DFT results

DFT (PBEsol) run on hcp palladium(10-10) surface (No. 194), 4.7 Å thick film finished: density of states within about 0.2 eV of the Fermi level = 1.753 states/eV per atom
DFT (PBEsol) run on zinc-blende InAs (F-43m) finished: lattice constant a = 6.091 Å; vs measured: a = 6.06 Å (300 K)
DFT-LDA run on Au (Fm-3m), (111) surface, 7.0 Å film finished: mean distance to the nearest neighbour = 2.866 Å, distance between the film's outermost nuclei = 4.724 Å, shortest distance between two atoms = 2.866 Å
DFT (r2SCAN) run on GaAs (gallium monoarsenide), (110) slab, 12.1 Å thick film finished: ionization energy = 5.15 eV; vs measured: ionisation energy = 5.48 eV (single crystal, (110) face, 1x1 surface)
DFT (PBEsol) run on RuIr2NiSi8 (Pmmm) finished: volume = 14.5 Å³/atom
DFT (PBEsol) run on chalcopyrite MgSnAs2(110) surface (No. 122), 8.6 Å thick film finished: surface energy = 0.62 J/m2
DFT (PBE) run on tetragonal Co2 Fe4 Mn1 Pt1 (No. 123) finished: density of states within about 0.4 eV of the Fermi level = 0.955 states/eV per atom, spin polarisation near the Fermi level = -24.36 %, largest spin moment on one atom = 2.763 μB, energy of mixing from Fe4Co3Pt and Fe4Mn3Pt in the P4/mmm structure = 4.098 meV/atom
optB88-vdW run on tetragonal Al4 Cu1 Ru1(100) surface (No. 97), 11.9 Å thick film finished: density of states within about 0.2 eV of the Fermi level = 0.488 states/eV per atom
DFT (r2SCAN) run on alpha-molybdenum diboride, oxygen on the boron site (OB), 1 out of 16 finished: substitution energy = 1.27 eV
SevenNet-l3i5 (machine-learned potential) run on ferroelectric orthorhombic hafnium(IV) oxide finished: volume = 11.3 Å³/atom; vs measured: HfO2 (P21/c): volume = 11.53 Å³/atom (diffraction)
WC run on hexagonal Ge3 N8 Si3 (No. 174), neutral silicon monovacancy (VSi), 28-site supercell, all Δμ = 0 relative to the elemental phases (remark: doubtful: it includes the strain energy of another functional's geometry) finished: formation energy = 11.54 eV
DFT-LDA run on tetragonal Fe1 Ni6 Pt1 (No. 123), gold on the nickel site (AuNi) (next to 8 Ni and 4 Pt), doped with 16.7% gold finished: density of states within about 0.4 eV of the Fermi level = 1.186 states/eV per atom, spin polarisation near the Fermi level = -37.02 %, net spin moment of the cell = 5.762 μB, largest spin moment on one atom = 2.741 μB
DFT (r2SCAN) run on PbGeS3, neutral Pb vacancy in a sheet, 20-atom cell (remark: doubtful) finished: ionization energy = 6.52 eV
MACE-MPA-0 (machine-learned potential) run on orthorhombic Co3 Fe2 Ni2 Pt1 (No. 47) finished: bulk modulus = 197 GPa
DFT-LDA run on monoclinic Bi1 Sb1 Se2 Te1 (No. 10), 2D form, number of layers: 1 finished: electron affinity = 4.84 eV
DFT (r2SCAN) run on alpha-Zr (P63/mmc), (10-10) surface, 13.8 Å film finished: density of states within about 0.4 eV of the Fermi level = 1.170 states/eV per atom